1. hexagonal close-packed Ru: EAM (force field) volume 13.6 Å³/atom [expt.: volume 13.57 Å³/atom (diffraction)]